Calculated properties

C4N4PtZn (space group P42/mcm, tetragonal) by r²SCAN+rVV10 => mass per unit volume 3.20 g cm⁻³, energy relative to competing phases 269 meV atom⁻¹, E_coh 5.66 eV/atom
rhombohedral O3PbZr (space group R3c, rhombohedral) by DFT (r2SCAN) => computed band-gap energy 3.54 eV
H6Rb3Rh (space group P-3m1, trigonal) by DFT (r2SCAN) => enthalpy of formation -0.36 eV/atom
Be3Pt4 (space group P4/mmm, tetragonal) by PBEsol, harmonic => lowest non-acoustic phonon frequency at Γ using the PBEsol functional (negative values denote imaginary modes) 83 cm-1, PBEsol maximum zone-center phonon frequency without the nonanalytic term 520 cm-1, minimum phonon wavenumber over wave vectors that double the unit cell (DFT-PBEsol, negative when imaginary) 46 cm-1, most negative imaginary-mode wavenumber calculated with the PBEsol functional (0 if none) 0 cm-1, PBEsol highest phonon frequency ω_max 530 cm-1, average phonon frequency (PBEsol) 261 cm-1
orthorhombic Ba2SiO4 (space group Pnma) by DFT (r2SCAN) => volume per atom 16.0 Å3/atom; vs experiment: volume = 15.84 Å³/atom (diffraction)
Cl3Mn (space group Cc, monoclinic) by r²SCAN+U => enthalpy of formation -1.21 eV/atom
zinc-blende GaSb (space group F-43m) by r²SCAN, of the electrons alone => refractive index (RI) 3.954, linear birefringence 0.000; vs experiment: refractive index = 3.8 (at 10600 nm, 298 K)
Br6Cl2Li6Mg (space group Cm, monoclinic) by DFT (r2SCAN) => enthalpy of formation -1.78 eV/atom